crystal  symmetry  case  functional  remark  result  experimental value
ScFe4Al8  I4/mmm  -  PBE  -  mean atomic volume 14 A^3/atom  -
CoPtNi₂Si₄  Pm  -  PET-OMat-S (machine-learned potential)  -  enthalpy of formation -0.5 eV atom⁻¹  -
La₂ScAlO₆  C2/m  -  r2SCAN  -  enthalpy of formation -3.8 eV atom⁻¹  -
NaNbO₃ (sodium niobate)  R3m  -  LDA  doubtful: the cell is unstable against strain in DFT  elastic stiffness coefficient c11 264.9 GPa; elastic stiffness coefficient c12 135.8 GPa; elastic stiffness coefficient c13 125.1 GPa; elastic stiffness coefficient c33 241.4 GPa; elastic stiffness coefficient c44 -29.93 GPa  -
NiPdGe₂  Pmn2₁  -  r2SCAN  -  maximum first-shell Ni–neighbour separation r_max 2.910 Å  -
GeC₅Si₂  Cm  +1% uniaxial strain along [100]  HSE06@PBE  -  computed minimum vertical band gap 2.606 eV  -
MnCoNiAl  P4mm  +2.25% shear strain between [110] and [001]  PBEsol  -  net spin moment 1.1 μB per atom  unstrained MnCoNiAl (alloy, Pm-3m): saturation moment per atom 1.17 μB (0 K, VSM at 1.5 T)
HgZnSeTe  R3m  -3% biaxial strain in the (10-10) plane  HSE06  -  computed energy band gap 0.5 eV  -
CaMn₂O₃  Cmmm  on the lattice of SrMn2O3  PBE  -  mean nearest-neighbor separation 2.073 Å; average nearest-neighbor distance at the 8-coordinate Ca site 2.666 Å  -
Cu5CdO6  Cm  -  PBEsol  -  enthalpy of formation -0.5 eV atom⁻¹  -
zinc-blende VN  F-43m  -  WC  -  enthalpy of formation -0.9 eV atom⁻¹  VN (Fm-3m): formation enthalpy -217.5 kJ/mol (298 K)
CSiO4  C2221  -  MACE-MPA-0 (machine-learned potential)  -  bulk elastic modulus 54 GPa  -